Calculated properties

Calculations on Sb2SeTe2 (#12) with PET-OMAD-S+D3(BJ) (machine-learned potential) (remark: without LO-TO splitting) yield an ω_max(Γ) of 178 cm-1. Experiment gives Sb2SeTe2 (rhombohedral tetradymite-type, R-3m) a highest zone-centre phonon of 168 cm⁻¹ (300 K, polarised micro-Raman).